DFT results

Calculations on LaCuAl3 (I4mm) with mBEEF yield a volume of 19.3 Å³ per atom.

Calculations on chalcostibite CuSbS2 (Pnma) (+1.2% uniaxial strain along [100]) with r2SCAN+D3(BJ) yield a volume of 20.6 Å³ per atom. In the lab, unstrained CuSbS2 (Pnma) shows a volume of 20.70 Å³/atom (diffraction).

Calculations on TiPd3Zn2 (P4/mmm, #123) with GAM yield a volume of 15.3 Å³ per atom.

With rVV10, we obtain for Hf2Sn2PtS10 (P-3m1) a volume of 22.4 Å³ per atom.

Calculations on In3GaSbAs3 (Amm2, #38) (under biaxial strain of +2.4% in the (100) plane) with HSE06 yield a volume of 29.6 Å³ per atom.

With r2SCAN, we obtain for Pb2CdSnTe4 (P2/m, #10) a volume of 32.4 Å³ per atom.

With r2SCAN, we obtain for Tl2Sn2S3 (C2/m, #12) a volume of 27.5 Å³ per atom.

Calculations on GaAl2P2Sb (I-4m2) (at 1 GPa) with PET-OMat-S (machine-learned potential) yield a volume of 23.4 Å³ per atom.

With rigid-ion Morse (force field), we obtain for cuprite (Cu2O) a volume of 13.0 Å³ per atom. In the lab, it shows a volume of 12.97 Å³/atom (diffraction).

Calculations on YOs2Si2 (I4/mmm, #139) with MACE-MPA-0 (machine-learned potential) yield a volume of 17.1 Å³ per atom.

Calculations on In5As4Sb (R3m, #160) with r2SCAN0 yield a volume of 29.1 Å³ per atom.

Calculations on ZnTeO4 (P2/c, #13) with r2SCAN+D3(BJ)-ATM+SOC yield a volume of 11.1 Å³ per atom.

With LDA, we obtain for SnO2 (Cc) a volume of 20.5 Å³ per atom. When SnO2 (P42/mnm) is measured, the volume is 11.91 Å³/atom (diffraction).

Calculations on Ba3Sc2WO9 (P-3m1, #164) with PBEsol yield a volume of 13.7 Å³ per atom.

Calculations on Zn2SeTe (P3m1, #156) (pressurized to 1 GPa) with Stillinger-Weber (force field) yield a volume of 25.2 Å³ per atom.

With PBEsol, we obtain for BAl3Sb4 (R3m, #160) (pressurized to 0.5 GPa) a volume of 26.1 Å³ per atom.